Computed values

CHGNet 0.3.0+D3(BJ) (machine-learned potential) gives ScIn2GaN4 (space group Cmmm, no. 65) (+2.4% equibiaxial strain in (001)) a volume of 11.9 Å³ per atom.
PBEsol predicts that GaAlAs2 (space group P3m1) has a volume of 22.8 Å³ per atom.
GFN1-xTB (tight binding) predicts that CuPt-ordered InGaP2 (space group R3m) has a volume of 24.1 Å³ per atom.
Experiment gives unstrained NaI (Fm-3m) a volume of 33.90 Å³/atom (diffraction). PW91 gives NaI (space group Fm-3m) (+1.6% biaxial strain in the (110) plane) a volume of 35.4 Å³ per atom.
PET-MAD-S 1.6 (machine-learned potential) gives CsRbPtCl6 (space group F-43m, no. 216) a volume of 29.3 Å³ per atom.
GFN1-xTB (tight binding) predicts that MoSSe (space group P-6m2, no. 187) (remark: doubtful: it relaxed to a cell whose proportions differ from the given one's by over 8%) has a volume of 19.0 Å³ per atom.
As measured, Mg (P63/mmc) at ambient pressure has a volume of 23.24 Å³/atom (diffraction). RPBE+D3 gives hcp Mg (space group P63/mmc, no. 194) (external pressure of 8 GPa) a volume of 19.5 Å³ per atom.
Measurements on K3Bi (P63/mmc) at ambient pressure find a volume of 45.17 Å³/atom (diffraction). MACE-MPA-0 (machine-learned potential) gives K3Bi (space group Fm-3m, no. 225) (external pressure of 2 GPa) a volume of 35.7 Å³ per atom.